| crystal | symmetry | system | theory | remark | formation enthalpy [eV/atom] | experiment |
|---|---|---|---|---|---|---|
| scandium vanadium telluride ScVTe₄ | P6̄m2 | - | PBE+D3(BJ) | - | -0.51 | - |
| platinum molybdenum telluride PtMoTe₄ | P6̄m2 | - | rev-vdW-DF2 | - | -0.13 | - |
| GeSi₃O₈ | Fmm2 | - | PBE | - | -2.37 | - |
| manganese iron selenide MnFe₅Se₆ | P3̄m1 | - | r²SCAN | doubtful: it includes the strain energy of another functional's geometry | 0.06 | - |
| In₄P₂BiSb | Cm | - | r2SCAN+rVV10 | doubtful: it includes the strain energy of another functional's geometry | -0.15 | - |
| zirconium titanium platinum silicide Zr₃TiPt₄Si₄ | Pm | - | r²SCAN | - | -1.19 | - |
| calcium iridium silicide CaIrSi₃ | I4mm | - | PBE | - | -0.57 | - |
| SrNi2O4 | Pnma | - | PBE+U | - | -1.59 | - |
| Hf2Mo2C3 | R3m | - | PET-MAD-S 1.6 (machine-learned potential) | - | -0.49 | - |
| indium gallium selenide In₃GaSe₄ | P3m1 | - | PBEsol+D3(BJ) | doubtful: it includes the strain energy of another functional's geometry | -0.43 | - |
| NiCu intermetallic | P6̄m2 | - | PBEsol | - | 0.02 | - |
| HgBr (mercury(I) bromide) | P6₃mc | - | LDA | - | -0.28 | Hg2Br2 (I4/mmm): formation enthalpy -206.9 kJ/mol, or -0.5361 eV/atom (298 K) |
| PtNi₃Cu₂Al₄ intermetallic | P3m1 | - | PBEsol | - | -0.43 | - |
| Cd2Zr2P3Cl3 | C2/m | - | r2SCAN+D3(BJ) | doubtful: it includes the strain energy of another functional's geometry | -0.97 | - |
| Ba3ZrSn2O9 | P4/mmm | - | PBEsol | - | -2.67 | - |
| CdHgS2 | P-4m2 | - | PET-MAD-S 1.6+D3(BJ) (machine-learned potential) | - | -0.56 | - |
| Zn6P3As | R-3m | - | PBEsol | - | 0.03 | - |
| hafnium tantalum niobium nitride HfTaNb₂N₄ | P3m1 | P3m1 order with 10% unlike pairs | PBE+rVV10L | doubtful: it includes the strain energy of another functional's geometry | -1.30 | - |
| Ca₂InPO₂ | I4/mmm | - | PBEsol | - | -1.76 | - |
| gold silver antimonide AuAg₂Sb₂ | Aea2 | - | r²SCAN | doubtful: it includes the strain energy of another functional's geometry | 0.14 | - |
| YBi₂ intermetallic | Cmce | - | revPBE | doubtful: it includes the strain energy of another functional's geometry | -0.53 | - |
| GeGa₄Te₇ | P3̄m1 | - | PBE+D3(BJ) | - | -0.17 | - |
| Hf3TiO8 | Pm-3m | - | r2SCAN+rVV10 | - | -3.71 | - |
| hafnium niobium titanium oxide Hf₂NbTiO₈ | I4̄2m | - | WC | - | -3.25 | - |
| BaHfS₃ (barium hafnium sulfide) | P4mm | - | MACE-MPA-0 (machine-learned potential) | - | -1.82 | - |
| PtSi (platinum monosilicide) | Pm3̄m | - | PBE | doubtful: it includes the strain energy of another functional's geometry | -0.19 | PtSi (Pnma): formation enthalpy -120 kJ/mol, or -0.62 eV/atom (298.15 K) |
| HfRhSiP | P4/nmm | - | PBEsol | - | -0.86 | - |
| Ba₃Cd₃SiGe₂ | R32 | - | PBE | - | -0.42 | - |
| GeSb2Se4 | R3m | - | r²SCAN | doubtful: it includes the strain energy of another functional's geometry | -0.21 | - |
| Ba2NbZrO6 | P4/mmm | - | PBEsol | - | -3.17 | - |
| AuMn2TiO4 | Pmmm | - | PBE | doubtful: it includes the strain energy of another functional's geometry | -1.28 | - |
| TaSi₄C₅ | R3m | - | PET-MAD-S 1.6 (machine-learned potential) | - | -0.20 | - |